delta-AuSn in P6$_3$/mmc by PBE => ΔH$_f$ -0.19 eV atom⁻¹ [experiment: formation enthalpy -30.8 kJ/mol, or -0.1596 eV/atom (solution calorimetry)]
beta-GaAlO3 in C2/m, +3.6% biaxial strain in the (010) plane by r2SCAN+D3(BJ)-ATM (remark: without LO-TO splitting) => maximum zone-center phonon frequency (no LO-TO splitting) 765 cm-1
AlN (aluminum nitride) by r2SCAN => theoretical E$_{gap}$ 4.88 eV [experiment: band gap 6.2 eV (2H, 300 K)]
ordered Ge$_{0.625}$Si$_{0.375}$ in R3m, +0.75% [0001] uniaxial strain by PBEsol => electron effective mass m* 0.27 m_e
B$_6$N$_5$P in Cm by PBE => cell parameter a 10.02 Å, b lattice parameter 2.665 Å, length of lattice vector c 6.442 Å, volumetric mass density 3.334 g/cc, average nearest-neighbor distance 1.604 Å, lattice parameter β (conventional cell) 106.2 degrees
VN in P63/mmc, -3% biaxial strain in the (0001) plane by r2SCAN => V/N 8.2 Å³/atom [experiment: unstrained VN (Fm-3m): volume 8.77 Å³/atom (diffraction)]
InGa2PAs2 in P3m1, +3% uniaxial strain along [11-20] by PBE => V/N 25.0 Å³/atom
AlAs (aluminum arsenide), (110) in-plane biaxial strain of -1.6% by PBE (remark: doubtful: the result may have an error that comes from the set-up or the analysis) => electron effective mass m* 0.33 m_e [experiment: unstrained AlAs (zinc blende, F-43m): electron mass 0.71 m_e (density-of-states)]
Sb6SSe2Te6, sheet by HSE06 (remark: doubtful) => VBM depth below vacuum 5.28 eV
VMoGeSi$_3$ in Amm2 by PET-OMat-S (machine-learned potential) (remark: without LO-TO splitting) => maximum zone-center phonon frequency (no LO-TO splitting) 362 cm-1
SnGe$_3$Si$_2$N$_8$ in Pm by MACE-MPA-0 (machine-learned potential) => incompressibility 148 GPa
NaCl-type hafnium carbide, under uniaxial strain of -3% in the [001] direction, other dimensions fixed by PBEsol => density of states within about 0.2 eV of the Fermi energy 0.139 states/eV per atom, E$_{strained}$ − E$_{unstrained}$ 20.42 meV per atom, uniaxial tensile stress (negative in compression) -18.89 GPa